DFT results

Within r²SCAN+rVV10, KInSn2S6 (No. 8) is found to have a crystal density of 3.53 g/cc, an energy relative to competing phases of 1 meV atom⁻¹ and an E_coh per atom of 3.69 eV per atom. In the lab, KInSn2S6 (trigonal) shows a density of 3.162 g/cm³ (100 K, calculated from X-ray cell).

Within r2SCAN meta-GGA, Cs2Ta(O2)F5 (No. 1) is found to have a crystal density of 5.04 g/cc, an energy relative to competing phases of 62 meV atom⁻¹ and an E_coh per atom of 4.89 eV per atom.

Within DFT (PBE), Sm2RhPd3In2 (No. 224) (remark: 4f moments left out) is found to have a magnetic moment of 0.0 Bohr magnetons per atom.

Ra(N3)2 (No. 11) was studied in r2SCAN meta-GGA, where its crystal density equals 4.23 g/cc, its energy relative to competing phases equals 25 meV atom⁻¹ and its E_coh per atom equals 4.52 eV per atom.

Li2AuGa (F-43m) was studied in r2SCAN meta-GGA, where its volume per atom equals 15 Å³/atom. As measured, it has a volume of 14.81 Å³/atom (diffraction).

Within r2SCAN meta-GGA, GdRe4GeSi (No. 10) is found to have a crystal density of 14.54 g/cc, an energy relative to competing phases of 13 meV atom⁻¹, an E_coh per atom of 6.49 eV per atom and a density of states at the Fermi level of 0.42 per eV per atom.

Within HSE06 hybrid DFT, LaEuFe2O6 (No. 31) is found to have a largest local moment of 5.89 μ_B, a saturation magnetic polarisation Js of 0.59 T and a FM stabilisation energy against the most favourable competing order of -140 meV per magnetic atom.

Within r²SCAN+U+rVV10, TlVI4 (No. 2) is found to have a crystal density of 5.82 g/cc and an energy relative to competing phases of 31 meV atom⁻¹.

Nb2Te2I3Cl3 (No. 2) was studied in r²SCAN+D4, where its magnetic moment equals 0.0 Bohr magnetons per atom.

BeGeN2 (No. 33) was studied in DFT (PBE), where its enthalpy of formation equals -0.6 eV per atom.

NaNb2O4 (No. 25) was studied in r2SCAN meta-GGA, where its volume per atom equals 13 Å³/atom.

Within r²SCAN+rVV10, CsAlI4 (No. 121) is found to have a crystal density of 3.70 g/cc, an energy relative to competing phases of 32 meV atom⁻¹ and an E_coh per atom of 2.87 eV per atom.

Within r2SCAN meta-GGA, Rh4Pt4B (No. 139) is found to have a volume per atom of 14 Å³/atom.

Within r²SCAN+U, Ba3Fe2TeO9 (No. 186) is found to have a maximum altermagnetic splitting ΔE_max of 0.06 eV and an energy by which the lowest altermagnetic ordering is favored over its best non-AM competitor of 0.1 meV per magnetic atom.

VPS (Pmn21) was studied in r2SCAN meta-GGA, where its theoretical bandgap equals 0.0 eV.

RbSrYF6 (P-6) was studied in HSE06 hybrid DFT, where its theoretical bandgap equals 9.2 eV.

Within HSE06 hybrid DFT, MgO2 (No. 205) is found to have a theoretical Eg (direct) of 6.69 eV, a crystal density of 3.31 g/cc and an energy relative to competing phases of 143 meV atom⁻¹. When MgO2 (Pa-3) is measured, the density is 3.3 g/cm³. When MgO2 (Pa-3) is measured, the optical gap is 4.41 eV (nanostructure, UV-Vis absorption).

Within r2SCAN meta-GGA, LaMn6GeO12 (P-1) is found to have a volume per atom of 10 Å³/atom.

Within r2SCAN meta-GGA, defect chalcopyrite ZnIn2Se4 is found to have a volume per atom of 27 Å³/atom. Measurements on ZnIn2Se4 (I-4) find a volume of 26.60 Å³/atom (diffraction).

NbOF3 (No. 113) was studied in r²SCAN+rVV10, where its crystal density equals 4.16 g/cc, its energy relative to competing phases equals 61 meV atom⁻¹ and its E_coh per atom equals 5.68 eV per atom.

Within HSE06+D3, Rb2GeBr5Cl (I4mm) is found to have an enthalpy of formation of -1.3 eV per atom.

RbPdPS4 (No. 140) was studied in DFT (PBE), where its crystal density equals 2.63 g/cc, its energy relative to competing phases equals -64 meV atom⁻¹ and its E_coh per atom equals 3.55 eV per atom.

Within DFT (PBE), PdPt4Ga3 (No. 55) is found to have an enthalpy of formation of -0.6 eV per atom.

Within r2SCAN meta-GGA, Pd2RhSe6 (No. 162) is found to have a ratio of Se(p) PDOS to total DOS at EF of 74 %.